Computed values

compound; space group; case; method; remark; result; experiment
InGa2Sb3; R3; -; PET-OMAD-S (machine-learned potential); -; volume 30.5 Å³ per atom; -
Ge3SSeTe; P3m1; -; LDA; -; volume 21.7 Å³ per atom; -
trigonal praseodymium sesquioxide; P-3m1; ε_[0001] = -0.5%, uniaxial; HSE; -; net moment 0.80 μB per atom; -
trigonal S4TiZr; P3m1; using the ZrSnS4 cell parameters; rev-vdW-DF2; -; "mean distance to the nearest neighbour 2.530 Å; mean distance from the Ti site to its 6 nearest neighbours 2.490 Å"; -
tetragonal strontium aluminum niobate; P4/mmm; -; MACE-MPA-0 (machine-learned potential); -; lowest optical phonon at the zone centre (negative if imaginary) 55.89 cm⁻¹; -
monoclinic Ge2Si4W3; Cm; ε_biax = +0.75% in the (100) plane; PET-OMat-S (machine-learned potential); -; "energy relative to the unstrained cell 2.332 meV/atom; mean in-plane stress, positive in tension 3.415 GPa"; -
monoclinic Fe3Mo5Zr4; C2/m; -; PET-OMat-S (machine-learned potential); without LO-TO splitting; top optical phonon 303 cm⁻¹; -
orthorhombic Ge2HfO8Sn; Cmm2; ε_biax = +2.25% in the (001) plane; GGA-PBEsol; -; "lowest optical phonon at the zone centre (negative if imaginary) 104.7 cm⁻¹; mean electronic relative permittivity 4.684; long-wavelength refractive index (mean over directions) 2.164"; -
triclinic Ga2Ge4O11; P-1; -; MACE-MPA-0+D3(BJ) (machine-learned potential); -; lowest optical phonon at the zone centre (negative if imaginary) -113.8 cm⁻¹; -
orthorhombic CN7Ti4V4; Amm2; -; MACE-MPA-0 (machine-learned potential); -; bulk modulus 264 GPa; -
CdSe; Fm-3m; +1.2% uniaxial strain along [111]; LDA (VWN); -; mean Fermi velocity 4.336 10⁵ m/s; -
trigonal AlB3N2P2; P3m1; -; GFN1-xTB (tight binding); -; elastic constant C44 92.17 GPa; -
monoclinic PtS4Ta; P2/m; -; r²SCAN+D3(BJ); -; energy of formation -0.75 eV per atom; -
TaVO5; P21/m; +2% biaxial strain in the (100) plane; PET-OMAD-S (machine-learned potential); -; volume 13.2 Å³ per atom; unstrained TaVO5 (Pnma): volume = 16.19 Å³/atom (diffraction)
Ge7Si3; R3m; -; PET-OMat-S (machine-learned potential); -; bulk modulus 65 GPa; -
Mo3C2; P63/mmc; on the lattice of Ti3C2; AM05; -; density of states within about 0.2 eV of the Fermi level 0.611 states/eV per atom; -
tetragonal HfNb2O8Zr; P422; using the HfZrTi2O8 cell parameters; GGA-PBE; -; "mean distance to the nearest neighbour 1.994 Å; mean distance from the Nb site to its 4 nearest neighbours 1.957 Å"; -
CaAu2ZrSn2; R3m; -; SevenNet-l3i5 (machine-learned potential); -; energy of formation -0.65 eV per atom; -
trigonal C8HfSi7; P3m1; -; LDA; -; hole mass (harmonic mean over directions) 0.880 m_e; -
GaS; P63mc; +1.12% shear strain between [1-100] and [11-20]; PBE+D3(BJ); -; calculated smallest direct gap 1.625 eV; unstrained GaS (P63/mmc): smallest direct gap = 2.92 eV (modulated reflectance at room temperature)
rhombohedral Co8Nb2TaTi; R3m; -; r²SCAN+rVV10; -; calculated band gap 0.00 eV; -
Al4SeS3; P3m1; -; GGA-PBEsol; -; hole mass (harmonic mean over directions) 0.535 m_e; -
tetragonal Lu2MgO6Ti; P4/mmm; -; GGA-PBEsol; -; energy of formation -2.90 eV per atom; -
Al4Nb3C6; R-3m; -; GGA-PBEsol; -; calculated band gap 0.00 eV; -
orthorhombic Rb2Se3; Cmc21; ε = -2.25% along [010], all other strain components zero; HSE06@PBE; -; calculated smallest direct gap 1.390 eV; -
monoclinic Cu7Ni; C2/m; -; LDA; -; "density of states within about 0.2 eV of the Fermi level 0.362 states/eV per atom; shear modulus (Hill average) 73.15 GPa; Young's modulus (Hill average) 196.4 GPa"; -
trigonal C6Si5Sn; P3m1; -; r²SCAN; -; energy of formation -0.07 eV per atom; -
monoclinic Mo3NbW2; C2/m; ε_biax = -1.6% in the (010) plane; r²SCAN; -; volume 15.8 Å³ per atom; -
monoclinic HfSe8Ti2Zr; P2/m; -; SCAN; doubtful: it includes the strain energy of another functional's geometry; energy of formation -1.37 eV per atom; -
tetragonal Hf4N5Ru; I4/mmm; -; GGA-PBEsol; -; density of states within about 0.2 eV of the Fermi level 0.341 states/eV per atom; -
orthorhombic FeISb; Pmn21; -; SevenNet-0 (machine-learned potential); doubtful: it relaxed to a cell whose proportions differ from the given one's by over 8%; volume 22.5 Å³ per atom; -
LiAgO; I4/mmm; started as I-4m2; LDA; doubtful: it includes the strain energy of another functional's geometry; energy of formation -1.20 eV per atom; -